First-principles data

Experimentally, SnIrZr (P-62m) has a volume of 18.88 Å³/atom (diffraction). We ran DFT-r2SCAN on hexagonal SnIrZr (#190) (no spin) and found that its V/N is 19.2 Å3/atom. When orthorhombic ZnBaCl₄ (#60) is calculated with DFT-r2SCAN, the κ_L along the highest-κ direction at room temperature (r2SCAN, BTE) is 0.94 W/mK.